DFT results

As measured, Cu (Fm-3m) has a = 3.61 Å (fcc, 298 K). Within DFT-PBE, Cu [Fm-3m] is found to have a lattice parameter a of 3.634 angstrom, an average nearest-neighbor distance of 2.569 angstrom and an average nearest-neighbor distance around Cu (CN = 12) of 2.569 angstrom. Within DFT-PBEsol, V_Sb^{0} (next to 3 Sb and 3 Te) in Bi1 Ge2 Sb3 Te8 [Pm] (28-atom supercell, referenced to the pure elements) is found to have a formation enthalpy of 0.83 eV. In the lab, S1 Se1 Sn1 (alloy, P-3m1) shows a band gap of 1.59 eV (nanostructure, diffuse reflectance). the S1 Se1 Sn1 (110) surface [Imma] (thickness t = 8.0 Å) was studied in DFT-PBEsol, where its calculated bandgap energy equals 0.67 eV. Within DFT-PBEsol, the Al6 La1 Y1 (11-20) surface [P-6m2] (thickness t = 16.1 Å) is found to have a work function φ of 3.69 eV. Si2GeN4 [P21/m] was studied in revPBE+D3(BJ), where its calculated maximum gap around the Fermi energy equals 3.825 eV and its calculated electronic gap between occupied and empty levels equals 3.825 eV. Within DFT-PBEsol, the ordered Sc0.5Al0.5N (11-20) surface [P3m1] (thickness t = 5.0 Å) is found to have an IP of 4.36 eV. Ge4 Hf1 Si2 Ta2 [P2] was studied in SCAN (remark: doubtful: it includes the strain energy of another functional's geometry), where its mixing enthalpy with respect to C222 Ta3Ge4Si2 and C222 Hf3Ge4Si2 equals -14.15 meV/atom. Within LAK, the Hf1 S4 Sn1 (110) surface [Imma] (thickness t = 10.3 Å) is found to have an IP of 6.54 eV. In experiments on ZrO2 (phase not stated), the band gap is 5.6 eV. Within HSE06@PBE, anatase-type ZrO2 [I41/amd] is found to have a calculated maximum gap around the Fermi energy of 5.845 eV and a calculated electronic gap between occupied and empty levels of 5.845 eV. Within DFT (LDA), the (100) surface of D022 TaAl3 [I4/mmm] (15.3 Å film) is found to have an average DOS within approximately ±0.2 eV of the Fermi level of 0.334 states/eV per atom. Se_Cl in rock-salt KCl [Fm-3m] (1 in every 16 substituted) was studied in DFT-PBEsol, where its cell spin magnetic moment equals 1 μB and its largest local magnetic moment (spin contribution) equals 0.350 μB. Within PET-MAD-S 1.6 (machine-learned potential), Si_Ge^{0} (next to 2 Ge and 2 Si) in Ge5 Si1 [Imm2] (biaxially strained by -0.75% in the (001) plane, supercell of 54 atoms, germanium-rich) is found to have a formation enthalpy of -0.03 eV. When the (110) surface of Al (Fm-3m) is measured, the work function is 4.3 eV (fcc, (110) face, ultraviolet photoemission). the α-Al (110) surface (thickness t = 5.7 Å) was studied in vdW-DF-cx, where its work function φ equals 3.96 eV. Mo1 S3 Se3 W2 [Cm] was studied in PET-OMat-S+D3(BJ) (machine-learned potential) (remark: without LO-TO splitting), where its highest phonon wavenumber at q = 0 (without LO–TO splitting) equals 408 cm^-1. Within DFT-PBE, a neutral H interstitial in TiSi3O8 [C2/m] (36-atom cell) is found to have a maximum host-atom displacement of 0.178 angstrom. Within r²SCAN+D3(BJ), the (110) surface of CeTe [Pm-3m] (10.6 Å film) (remark: doubtful: it includes the strain energy of another functional's geometry) is found to have a surface energy σ of 0.44 J m⁻². Within DFT-PBE, S substituting for Se in PdSe2 [Pa-3] (1 in 16) is found to have a lattice parameter a of 6.250 angstrom, a mean dopant–neighbour distance over the 4 closest atoms of 2.503 angstrom and an atomic volume change ΔΩ/Ω_0 of -0.862 %. Within rSCAN, NbMo2WSe8 [Pmm2] (remark: doubtful: it includes the strain energy of another functional's geometry) is found to have an enthalpy of formation of -0.78 eV per atom. Within MACE-MPA-0 (machine-learned potential), Mn_i^{0} in Mg3 Mn1 Te4 [P-4m2] (32-atom supercell, referenced to the pure elements) is found to have a formation enthalpy of 2.24 eV. W_Mo in Ge1 Mo1 Si1 [Cmcm] (25% W doping) was studied in WC, where its average DOS within approximately ±0.4 eV of the Fermi level equals 0.197 states/eV per atom. Within DFT (r2SCAN), CoZnTe2 [P-4m2] (under +3% of biaxial strain in the (001) plane) is found to have a largest local magnetic moment (spin contribution) of 2.118 μB. Within SevenNet-0 (machine-learned potential), Ga substituting for Al in PbAl2O4 [Ama2] (1 in 12) is found to have a substitution energy of 2.95 eV. ordered PdGe0.5Si0.5 [P2_1] was studied in DFT-PBEsol, where its lattice parameter a equals 4.968 angstrom, its lattice parameter b equals 4.717 angstrom, its lattice parameter c equals 5.128 angstrom, its density equals 8.722 g/cc, its average nearest-neighbor distance equals 2.484 angstrom and its conventional unit cell angle β equals 96.45 degrees. Within DFT-PBE, the B2 CuZn (110) surface (thickness t = 10.5 Å) is found to have an average nearest-neighbor distance of 2.555 angstrom, a distance between the top and bottom atomic planes of the slab of 8.602 angstrom and a shortest interatomic distance d_min of 2.532 angstrom. Within DFT (r2SCAN), As2 Pd1 [Pa-3] is found to have an average DOS within approximately ±0.4 eV of the Fermi level of 0.206 states/eV per atom. V_Si^{0} (site 3 of 4) in C2 Si1 Ti1 [P3m1] (48-atom supercell, referenced to the pure elements) was studied in DFT-PBEsol, where its formation enthalpy equals 7.54 eV. Experimentally, CdSO4 (Pmn21) has a = 6.558, b = 4.698, c = 4.719 Å (diffraction, on the paper's own axes). Within DFT-PBE, alpha-CdSO4 is found to have a lattice parameter a of 6.571 angstrom, a lattice parameter b of 4.870 angstrom and a lattice parameter c of 4.898 angstrom. Within DFT-PBE, Ag1 O3 Sb1 [P4/mbm] (remark: doubtful: it includes the strain energy of another functional's geometry) is found to have an enthalpy of formation of -0.78 eV per atom. Fe_Ga in Al1 As1 Ga1 Sb1 [Pmm2] (25% Fe doping) was studied in hybrid DFT (HSE06) (remark: doubtful: the k-mesh, or the interpolation on it, may be too coarse), where its cell spin magnetic moment equals 3 μB. A 2D form of Cl2 Cu2 P2 W1 was studied in DFT (r2SCAN), where its lattice parameter a equals 7.375 angstrom, its lattice parameter b equals 8.135 angstrom and its thickness t measured between outermost atomic centres equals 2.762 angstrom. Within HSE06@PBE, a 2D form of Bi1 C2 Nb1 [R3m] (number of layers: 1) (remark: doubtful) is found to have an IP of 6.07 eV. A 2D form of Hf1 Se6 Sn1 Zr1 [Cm] (2 layers thick) was studied in PBE+D3(BJ), where its average nearest-neighbor distance equals 2.660 angstrom, its thickness t measured between outermost atomic centres equals 9.489 angstrom and its average interlayer spacing equals 6.132 angstrom.